DFT-PBEsol gives CsCl-type RuAl a DOS near E_F (about ±0.4 eV) of 0.762 states/eV per atom, a polycrystalline shear modulus in the Voigt-Reuss-Hill approximation of 115.9 GPa, a Hill Young's modulus E_H of 295.9 GPa, an elastic constant C11 of 340.4 GPa, an elastic constant C12 of 160.3 GPa and an elastic constant C44 of 137.3 GPa. When it is measured, the shear modulus is 106 GPa (polycrystal, experimental column of Table 8) and the Young's modulus is 267 GPa. DFT-r2SCAN gives Ba2Au2CoO2Se2 (space group I4/mmm) (on the lattice of Ba2Ag2CoO2Se2) (remark: doubtful: a control may not isolate what it is meant to, or may not be quite as described) a DOS near E_F (about ±0.2 eV) of 0.232 states/eV per atom, a degree of spin polarisation around E_F of -80.37 % and a highest spin moment of any atom of 2.525 μ_B. DFT-PBEsol gives LaNi2Si (space group Pmmn) a cell volume per atom of 17.0 Å^3/atom. In the lab, LaNi2Si (R-3m) shows a volume of 17.63 Å³/atom (293 K, diffraction). SCAN predicts that Rb2HfBr4I2 (space group C2/m) has a calculated minimum direct energy gap of 3.146 eV. PET-MAD-S 1.6 (machine-learned potential) predicts that ZrLiCsBr4Cl2 (space group C2, monoclinic) has a polycrystalline shear modulus in the Voigt-Reuss-Hill approximation of 5.16 GPa, a Hill Young's modulus E_H of 13.60 GPa, a Poisson's ratio ν_H in the Hill approximation of 0.317, a longitudinal sound velocity v_l (polycrystalline) of 2.448 km s⁻¹, an aggregate shear-wave velocity V_S of 1.267 km s⁻¹ and a Debye temperature from elastic constants of 128.3 K. r²SCAN+rVV10 predicts that NS2 (space group Im-3, cubic) has a calculated minimum direct energy gap of 0.445 eV. DFT-HSE06 gives Hf2Ta3NbN6 (space group P-6m2) a DOS near E_F (about ±0.4 eV) of 0.211 states/eV per atom. rVV10 gives AgMg3Ba2 (space group R-3m, rhombohedral) a DOS near E_F (about ±0.2 eV) of 0.949 states/eV per atom. DFT-PBEsol predicts that NiTiNb2 (space group P4mm, tetragonal) has a D_calc of 7.847 g/cm³, a nearest-neighbor distance averaged over all atoms of 2.632 Å, a unit-cell parameter a of 2.798 Å, a length of lattice vector c of 7.901 Å and a mean Nb-site bond distance (CN = 13) of 2.946 Å. DFT-PBEsol predicts that Rh5Zn (space group P4/mmm) (+2.4% biaxial strain in the (001) plane) has a lowest optical phonon frequency at Γ (imaginary shown as negative) of 95.23 cm^-1. WC gives D022 Pd3Ta ((001) plane strained biaxially by +1.5%) a DOS near E_F (about ±0.2 eV) of 0.377 states/eV per atom, a mean Fermi velocity ⟨v_F⟩ of 5.126 10⁵ m/s, a strain energy of 6.808 meV atom⁻¹ and a mean in-plane normal stress in the tension-positive convention of 4.631 GPa. vdW-DF2 gives ScNaTe2 (space group P-3m1) a K_0 of 31 GPa.